Q: What does PBEsol give for Rh2Pd3 [R-3m] (at 4 GPa)?
A: The DOS within ~0.2 eV of E_F is 1.679 states/eV per atom.

Task: estimate the PBEsol+SOC result for CoPtAs [P4/nmm].
Answer: DOS within ~0.2 eV of E_F 0.310 states/eV per atom

Q: What does HSE06 give for GdFeGe2 [Cmcm] (remark: doubtful: it relaxed to a cell whose proportions differ from the given one's by over 8%)?
A: The formation energy is -0.42 eV per atom.

Task: estimate the SCAN result for Na3Ba3As2Bi [P-62m] (at 1.5 GPa).
Answer: electron band mass 0.25 m₀

Q: What does PET-OMat-S (machine-learned potential) give for Nb5W4 [P-3m1]?
A: The volume is 17.2 Å³/atom.

Task: estimate the r2SCAN+D3(BJ) result for Ti3PtS8 [R-3m] (under biaxial strain of +3% in the (0001) plane).
Answer: strain energy per atom 15.33 meV/atom and average in-plane normal stress (+ tensile, − compressive) 4.217 GPa

Q: What does LDA give for MnCoGe [P63/mmc]?
A: The magnetic moment is 1.02 μB/atom.
When it is measured, the saturation moment per atom is 0.9267 μB (hexagonal Ni2In-type, literature measurement).

Q: What does HSE06 give for Cu2SrSnSe4 [I-42m] (remark: doubtful: it includes the strain energy of another functional's geometry)?
A: The formation energy is -0.81 eV per atom.

Q: What does r2SCAN give for YTiF6 [Fm-3m] (under biaxial strain of -1% in the (110) plane) (remark: doubtful: the cells may be in different spin or electronic states, so their differences needn't come from the stated change)?
A: The volume is 17.6 Å³/atom.

Q: What does AM05 give for SnV2Te4 [C2/m]?
A: The DOS within ~0.2 eV of E_F is 0.574 states/eV per atom.

Q: What does PBE give for Sc3Ni2Si3 [Cmcm]?
A: The magnetic moment is 0.00 μB/atom.

Task: estimate the HSE06 result for CaMgPH [R-3m] (under biaxial strain of +2% in the (0001) plane).
Answer: length of lattice vector a 4.280 Å, c 28.81 Å, ρ 2.101 g cm⁻³, average nearest-neighbor distance 2.281 Å, shortest center-to-vertex distance in the P coordination polyhedron 2.556 Å and maximum first-shell bond length around phosphorus 2.556 Å

Task: estimate the PBEsol result for TlLi2BiCl6 [R-3].
Answer: direction-averaged hole mass m_h (harmonic mean) 0.761 m₀

Q: What does PBEsol give for TiCo5As [P4/mmm]?
A: The magnetic moment is 0.44 μB/atom.

Q: What does r2SCAN+D3(BJ) give for 1T-NbSe2 (+2.4% uniaxial strain parallel to [11-20])?
A: The DOS within ~0.2 eV of E_F is 0.624 states/eV per atom, the ⟨v_F⟩ is 4.394 10⁵ m/s, the strain energy per atom is 4.700 meV/atom and the uniaxial tensile stress (negative in compression) is 2.852 GPa.

Task: estimate the PBEsol result for CdAlSbSe [R3m] (remark: without LO-TO splitting).
Answer: highest Γ-point phonon frequency 338 cm⁻¹